tetragonal CaTiO₃ in I4/mcm, +1% biaxial strain in the (001) plane
functional: DFT-PBE
cell volume per atom: 11.6 Å³/atom
experiment: unstrained CaTiO3 (I4/mcm): volume = 11.76 Å³/atom (298 K, diffraction)

Pb2HfTiO6 in R3m
functional: DFT (LDA)
cell volume per atom: 12.8 Å³/atom

4H-Si, +2% biaxial strain in the (11-20) plane
functional: GFN1-xTB (tight binding)
cell volume per atom: 22.6 Å³/atom
experiment: unstrained Si (Fd-3m): volume = 20.02 Å³/atom (298 K, diffraction)

hcp Pb in P63/mmc
functional: DFT-PBE
cell volume per atom: 31.8 Å³/atom
experiment: volume = 29.31 Å³/atom (diffraction)